Simulation summary

We ran PET-OMat-S (machine-learned potential) on YNiSb (F-43m) and found that its ΔEf is -0.90 eV/atom.
When InAg (R-3m) (+2% (0001) biaxial strain) is calculated with PET-MAD-S 1.6 (machine-learned potential), the V/N is 21.0 Å³/atom.
We ran DFT (LDA) on a sheet of Bi2In2As3Br3 (remark: doubtful) and found that its electron affinity is 5.18 eV.
When ordered Sc0.5Ga0.25Al0.25N (P3m1) is calculated with LAK (remark: doubtful: it includes the strain energy of another functional's geometry), the ΔEf is -1.41 eV/atom.
We ran DFT (PBEsol) on ordered Sr0.5Ca0.5ZrO3 (Pmm2) and found that its V/N is 14.1 Å³/atom.
We ran DFT (r2SCAN) on InCo2As (P21) (remark: doubtful: it includes the strain energy of another functional's geometry) and found that its ΔEf is 0.13 eV/atom.
We ran DFT (LDA) on AlIn5P6 (P-4m2) (remark: doubtful: the result may owe much to the strain of another method's geometry) and found that its hole effective mass mh* harmonically averaged over directions is 0.148 m₀.
When fcc Fe (Fm-3m) is calculated with DFT (PBEsol) (remark: not the ground state; doubtful), the G_VRH is 188.7 GPa, the modulus of elasticity (Hill average) is 467.7 GPa, the elastic constant C11 is 453.3 GPa, the elastic constant C12 is 221.9 GPa and the elastic constant C44 is 261.9 GPa. Experimentally, it has a Young's modulus of 120 GPa (austenite (fcc), 1185 K, dynamic technique), a C11 of 154 GPa (γ (fcc), single crystal, 1428 K, adiabatic, approximate), a C12 of 122 GPa (γ (fcc), single crystal, 1428 K, adiabatic, approximate) and a C44 of 77 GPa (fcc, 1428 K). Experimentally, Fe (Im-3m) has a shear modulus of 82 GPa (polycrystal, electrolytic).
When rock-salt hafnium carbide is calculated with MACE-MPA-0 (machine-learned potential), the incompressibility is 288 GPa. Experimentally, HfC (Fm-3m) has a bulk modulus of 243 GPa (rock salt, single crystal, from measured single-crystal elastic constants).
We ran MS2 on WTaO4 (I-4m2) and found that its ΔEf is -2.25 eV/atom.
We ran rigid-ion Morse (force field) on rutile-type zirconia (-2.4% (100) biaxial strain) and found that its V/N is 12.6 Å³/atom. In experiments on unstrained ZrO2 (P21/c), the volume is 11.72 Å³/atom (diffraction).
When cubic strontium titanate is calculated with DFT (PBEsol) (remark: without LO-TO splitting), the highest optical phonon frequency at Γ is 533 1/cm. Measurements on it find a highest zone-centre phonon of 546.1 cm⁻¹ (cubic perovskite, single crystal, 300 K, FTIR reflectivity).